Calculations on hexagonal HgLaTl (No. 186) with PBE yield a volume of 29 Å³/atom.

With r²SCAN+rVV10, we obtain for monoclinic basic mercuric sulfate (Hg₃O₂(SO₄)) (No. 8) a volume of 14 Å³/atom. In experiments on Hg3O2(SO4) (P31), the volume is 14.37 Å³/atom (diffraction).

Calculations on tetragonal lanthanum oxytelluride (La₂O₂Te) (No. 139) with r2SCAN yield a volume of 22 Å³/atom. In the lab, it shows a volume of 22.13 Å³/atom (diffraction).

Calculations on triclinic Br₂Cl₂Se₆ (No. 2) with r²SCAN+rVV10 yield a volume of 28 Å³/atom.

With r2SCAN, we obtain for triclinic AuF₆Pt (No. 2) a volume of 14 Å³/atom.

With PBEsol, we obtain for trigonal Ag₅O₆Pb₂ (No. 162) a volume of 15 Å³/atom. In experiments on it, the volume is 15.13 Å³/atom (diffraction).

With r2SCAN, we obtain for weissbergite (thallium antimony sulfide) (No. 2) a volume of 28 Å³/atom. In experiments on TlSbS2 (P-1), the volume is 26.66 Å³/atom (diffraction).

With r²SCAN+U, we obtain for hexagonal CK₂Mn₃O₁₁V₂ (No. 176) a volume of 14 Å³/atom. Experimentally, it has a volume of 13.81 Å³/atom (293 K, diffraction).

Calculations on rhombohedral rhenium diboride (ReB₂) (No. 166) with r2SCAN yield a volume of 9 Å³/atom. Measurements on ReB2 (P63/mmc) find a volume of 9.08 Å³/atom (diffraction).

Calculations on orthorhombic As₂CuNi₄ (No. 58) (spin-unpolarized) with r2SCAN yield a volume of 13 Å³/atom.

With r²SCAN+D4, we obtain for monoclinic Ag₂Cl₁₃Ga₃ (No. 8) a volume of 28 Å³/atom.

With r²SCAN+rVV10, we obtain for cubic BeCsO₄V (No. 216) a volume of 16 Å³/atom.